DFT results

* HfSn3S4Se4 (P3m1): rVV10 average volume per atom 25.3 Å^3/atom
* orthorhombic LaScO3 (Pnma): PET-MAD-S 1.6 (machine-learned potential) average volume per atom 13.3 Å^3/atom [experiment: volume = 13.31 Å³/atom (diffraction)]
* InGa3P3Sb (P3m1), at 1 GPa: SOGGA average volume per atom 22.8 Å^3/atom
* HgO (P6_3mc): DFT (r2SCAN) (remark: doubtful) average volume per atom 17.1 Å^3/atom [experiment: HgO (Imm2): volume = 16.13 Å³/atom (diffraction)]